Calculated properties

Within a learned potential, on a structure that the potential relaxed and DFT didn't, HfGeN2 (space group R3m) is found to have a MLIP-relaxed volume (no DFT relaxation) of 13.78 A^3/atom, a MLIP formation energy (MLIP-relaxed structure, no DFT relaxation) of -0.649 eV atom⁻¹ and an energy relative to competing phases from a machine-learning potential, on a geometry optimized with the potential but not with DFT of 444 meV/atom.
Within a learned potential, on a structure that the potential relaxed and DFT didn't, Co₂Ge₃Te₃ (space group R-3) is found to have a MLIP-relaxed volume (no DFT relaxation) of 24.29 A^3/atom, a MLIP formation energy (MLIP-relaxed structure, no DFT relaxation) of 0.124 eV atom⁻¹ and an energy relative to competing phases from a machine-learning potential, on a geometry optimized with the potential but not with DFT of 367 meV/atom.
Within a learned potential, on a structure that the potential relaxed and DFT didn't, HgBaKP (space group F-43m) is found to have a MLIP-relaxed volume (no DFT relaxation) of 29.91 A^3/atom, a MLIP formation energy (MLIP-relaxed structure, no DFT relaxation) of -0.618 eV atom⁻¹ and an energy relative to competing phases from a machine-learning potential, on a geometry optimized with the potential but not with DFT of 107 meV/atom.
ZnTaHfB₆ (space group P-6m2) was studied in a learned potential, on a structure that the potential relaxed and DFT didn't, where its MLIP-relaxed volume (no DFT relaxation) equals 9.33 A^3/atom, its MLIP formation energy (MLIP-relaxed structure, no DFT relaxation) equals -0.483 eV atom⁻¹ and its energy relative to competing phases from a machine-learning potential, on a geometry optimized with the potential but not with DFT equals 128 meV/atom.
As measured, GeSe (Pnma) has a volume of 22.57 Å³/atom (diffraction) and a formation enthalpy of -50.3 kJ/mol (298.15 K, fluorine combustion calorimetry). germanium selenide (GeSe) (space group P6₃mc) was studied in a learned potential, on a structure that the potential relaxed and DFT didn't, where its MLIP-relaxed volume (no DFT relaxation) equals 29.70 A^3/atom, its MLIP formation energy (MLIP-relaxed structure, no DFT relaxation) equals -0.132 eV atom⁻¹ and its energy relative to competing phases from a machine-learning potential, on a geometry optimized with the potential but not with DFT equals 120 meV/atom.
ZnGd₂SiO₂ (space group R3m) was studied in a learned potential, on a structure that the potential relaxed and DFT didn't, where its MLIP-relaxed volume (no DFT relaxation) equals 17.07 A^3/atom, its MLIP formation energy (MLIP-relaxed structure, no DFT relaxation) equals -2.195 eV atom⁻¹ and its energy relative to competing phases from a machine-learning potential, on a geometry optimized with the potential but not with DFT equals 149 meV/atom.
Within a learned potential, on a structure that the potential relaxed and DFT didn't, TaLuON₂ (space group P6₃cm) is found to have a MLIP-relaxed volume (no DFT relaxation) of 12.98 A^3/atom, a MLIP formation energy (MLIP-relaxed structure, no DFT relaxation) of -2.069 eV atom⁻¹ and an energy relative to competing phases from a machine-learning potential, on a geometry optimized with the potential but not with DFT of 142 meV/atom.
Within a learned potential, on a structure that the potential relaxed and DFT didn't, ScZr4CuTe2 (space group I4/mcm) is found to have a MLIP-relaxed volume (no DFT relaxation) of 20.43 A^3/atom, a MLIP formation energy (MLIP-relaxed structure, no DFT relaxation) of -0.583 eV atom⁻¹ and an energy relative to competing phases from a machine-learning potential, on a geometry optimized with the potential but not with DFT of 95 meV/atom.
Within a learned potential, on a structure that the potential relaxed and DFT didn't, BeSi₂ (space group Cmcm) is found to have a MLIP-relaxed volume (no DFT relaxation) of 16.32 A^3/atom, a MLIP formation energy (MLIP-relaxed structure, no DFT relaxation) of 0.355 eV atom⁻¹ and an energy relative to competing phases from a machine-learning potential, on a geometry optimized with the potential but not with DFT of 355 meV/atom.
Cs₃C₄S (space group R-3m) was studied in a learned potential, on a structure that the potential relaxed and DFT didn't, where its MLIP-relaxed volume (no DFT relaxation) equals 31.85 A^3/atom, its MLIP formation energy (MLIP-relaxed structure, no DFT relaxation) equals -0.431 eV atom⁻¹ and its energy relative to competing phases from a machine-learning potential, on a geometry optimized with the potential but not with DFT equals 72 meV/atom.
Co₂YSi (space group Pnma) was studied in a learned potential, on a structure that the potential relaxed and DFT didn't, where its MLIP-relaxed volume (no DFT relaxation) equals 14.85 A^3/atom, its MLIP formation energy (MLIP-relaxed structure, no DFT relaxation) equals -0.494 eV atom⁻¹ and its energy relative to competing phases from a machine-learning potential, on a geometry optimized with the potential but not with DFT equals 101 meV/atom.
Hf₄Si (space group P4/mcc) was studied in a learned potential, on a structure that the potential relaxed and DFT didn't, where its MLIP-relaxed volume (no DFT relaxation) equals 21.03 A^3/atom, its MLIP formation energy (MLIP-relaxed structure, no DFT relaxation) equals -0.251 eV atom⁻¹ and its energy relative to competing phases from a machine-learning potential, on a geometry optimized with the potential but not with DFT equals 213 meV/atom.
Within a learned potential, on a structure that the potential relaxed and DFT didn't, Ni₅La₄C₃ (space group Cmmm) is found to have a MLIP-relaxed volume (no DFT relaxation) of 17.48 A^3/atom, a MLIP formation energy (MLIP-relaxed structure, no DFT relaxation) of -0.231 eV atom⁻¹ and an energy relative to competing phases from a machine-learning potential, on a geometry optimized with the potential but not with DFT of 90 meV/atom.
Within a learned potential, on a structure that the potential relaxed and DFT didn't, Ca₂Si₁₅As₂ (space group P3m1) is found to have a MLIP-relaxed volume (no DFT relaxation) of 20.94 A^3/atom, a MLIP formation energy (MLIP-relaxed structure, no DFT relaxation) of -0.160 eV atom⁻¹ and an energy relative to competing phases from a machine-learning potential, on a geometry optimized with the potential but not with DFT of 110 meV/atom.
Ir2GaSn2 (space group P-3m1) was studied in a learned potential, on a structure that the potential relaxed and DFT didn't, where its MLIP-relaxed volume (no DFT relaxation) equals 17.97 A^3/atom, its MLIP formation energy (MLIP-relaxed structure, no DFT relaxation) equals -0.304 eV atom⁻¹ and its energy relative to competing phases from a machine-learning potential, on a geometry optimized with the potential but not with DFT equals 85 meV/atom.
InPtNa₃ (space group P4/nmm) was studied in a learned potential, on a structure that the potential relaxed and DFT didn't, where its MLIP-relaxed volume (no DFT relaxation) equals 29.35 A^3/atom, its MLIP formation energy (MLIP-relaxed structure, no DFT relaxation) equals -0.147 eV atom⁻¹ and its energy relative to competing phases from a machine-learning potential, on a geometry optimized with the potential but not with DFT equals 95 meV/atom.
VBNF₃ (space group P312) was studied in a learned potential, on a structure that the potential relaxed and DFT didn't, where its MLIP-relaxed volume (no DFT relaxation) equals 11.83 A^3/atom, its MLIP formation energy (MLIP-relaxed structure, no DFT relaxation) equals -2.447 eV atom⁻¹ and its energy relative to competing phases from a machine-learning potential, on a geometry optimized with the potential but not with DFT equals 104 meV/atom.
In the lab, TaSi2 (P6222) shows a formation enthalpy of -27.9 kcal/mol, or -0.403 eV/atom (298 K). In the lab, TaSi2 (P6422) shows a volume of 14.47 Å³/atom (diffraction). Within a learned potential, on a structure that the potential relaxed and DFT didn't, tantalum disilicide (TaSi₂) (space group Cmcm) is found to have a MLIP-relaxed volume (no DFT relaxation) of 14.82 A^3/atom, a MLIP formation energy (MLIP-relaxed structure, no DFT relaxation) of -0.268 eV atom⁻¹ and an energy relative to competing phases from a machine-learning potential, on a geometry optimized with the potential but not with DFT of 210 meV/atom.
AgRe₂B₃ (space group P-3m1) was studied in a learned potential, on a structure that the potential relaxed and DFT didn't, where its MLIP-relaxed volume (no DFT relaxation) equals 10.79 A^3/atom, its MLIP formation energy (MLIP-relaxed structure, no DFT relaxation) equals -0.270 eV atom⁻¹ and its energy relative to competing phases from a machine-learning potential, on a geometry optimized with the potential but not with DFT equals 39 meV/atom.
Within a learned potential, on a structure that the potential relaxed and DFT didn't, KNaSnSi3As6 (space group P21) is found to have a MLIP-relaxed volume (no DFT relaxation) of 24.43 A^3/atom, a MLIP formation energy (MLIP-relaxed structure, no DFT relaxation) of -0.129 eV atom⁻¹ and an energy relative to competing phases from a machine-learning potential, on a geometry optimized with the potential but not with DFT of 150 meV/atom.
Within a learned potential, on a structure that the potential relaxed and DFT didn't, OsCa₃N₃ (space group P6₃/m) is found to have a MLIP-relaxed volume (no DFT relaxation) of 16.49 A^3/atom, a MLIP formation energy (MLIP-relaxed structure, no DFT relaxation) of -0.613 eV atom⁻¹ and an energy relative to competing phases from a machine-learning potential, on a geometry optimized with the potential but not with DFT of 76 meV/atom.
Within a learned potential, on a structure that the potential relaxed and DFT didn't, Mg₂K₂GeSbS₂ (space group P-4m2) is found to have a MLIP-relaxed volume (no DFT relaxation) of 28.67 A^3/atom, a MLIP formation energy (MLIP-relaxed structure, no DFT relaxation) of -0.711 eV atom⁻¹ and an energy relative to competing phases from a machine-learning potential, on a geometry optimized with the potential but not with DFT of 397 meV/atom.
Within a learned potential, on a structure that the potential relaxed and DFT didn't, Li₄B₅C₃ (space group P-6m2) is found to have a MLIP-relaxed volume (no DFT relaxation) of 7.87 A^3/atom, a MLIP formation energy (MLIP-relaxed structure, no DFT relaxation) of -0.284 eV atom⁻¹ and an energy relative to competing phases from a machine-learning potential, on a geometry optimized with the potential but not with DFT of 127 meV/atom.
Within a learned potential, on a structure that the potential relaxed and DFT didn't, ZrBa₃OH₈ (space group P-42m) is found to have a MLIP-relaxed volume (no DFT relaxation) of 14.93 A^3/atom, a MLIP formation energy (MLIP-relaxed structure, no DFT relaxation) of -0.819 eV atom⁻¹ and an energy relative to competing phases from a machine-learning potential, on a geometry optimized with the potential but not with DFT of 159 meV/atom.